Calculated properties

Formula	Space group	Method	Result	experimental value
cubic CdMg<sub>3</sub>	Fm-3m, no. 225	r²SCAN	formation energy -0.03 eV per atom	CdMg3 (D019, P63/mmc): formation enthalpy -22 kJ/mol, or -0.058 eV/atom
tetragonal VW<sub>2</sub>	I4/mmm, no. 139	HISS	volume 14.7 Å³ per atom	-
hexagonal cadmium telluride	-	HSE	volume 35.4 Å³ per atom	CdTe (F-43m): volume 34.01 Å³/atom (diffraction)
orthorhombic SiTiZr	Ima2, no. 46	PET-MAD-S 1.6 (machine-learned potential)	formation energy -0.74 eV per atom	-